Computed values

BaSrSi [Pnma] by LDA => bulk modulus 32 GPa
Au$_2$CuVTe$_4$ [P$\bar{4}$2m] by HISS (remark: doubtful: the k-points may have missed a band edge, or a crossing of bands) => mean electron mass 1.19 electron masses
Lu$_2$O$_2$S [P$\bar{3}$m1] by HISS+SOC => calculated band gap 4.64 eV [measured: optical gap 4.48 eV (at an unstated temperature, by diffuse reflectance, on a powder)]
K$_2$Ba$_2$BiSb [P$\bar{4}$m2] by r²SCAN => lowest optical phonon at the zone centre (negative if imaginary) 29.41 cm⁻¹, mean electronic relative permittivity 5.788, long-wavelength refractive index (mean over directions) 2.406
Ta$_2$W$_3$CN$_4$ [P3m1] by GGA-PBEsol => energy of formation -0.72 eV per atom
Al$_4$Sb$_3$Se [Pmm2], cell parameters taken from Sc$_4$Sb$_3$Se by r²SCAN => mean distance to the nearest neighbour 2.823 Å, mean distance from the Al site to its 6 nearest neighbours 2.916 Å
InGeSb [P213], on the lattice of AuGeSb by optB88-vdW => density of states within about 0.4 eV of the Fermi level 0.536 states/eV per atom
AgInSe$_2$ [R$\bar{3}$m] by r2SCAN+rVV10 => volume 22.2 Å³ per atom [measured: AgInSe2 (I-42d): volume 27.27 Å³/atom (diffraction)]
Mg$_2$Hg$_2$Se$_3$Te [R3m], biaxial ε$_∥$ = -1%, (11$\bar{2}$0) plane by r²SCAN => strain normal to the (11-20) plane 0.973 %
wurtzite BeSe [P6$_3$mc], biaxial ε$_∥$ = +3%, (11$\bar{2}$0) plane by r²SCAN => volume 18.1 Å³ per atom
Cd$_2$Zn$_3$Se$_3$Te$_2$ [R3m], +1% biaxial strain in (11$\bar{2}$0), no Poisson relaxation by HISS+SOC => calculated band gap 0.89 eV
Ti$_4$PdAg [Cmmm] by r²SCAN => density of states within about 0.2 eV of the Fermi level 0.517 states/eV per atom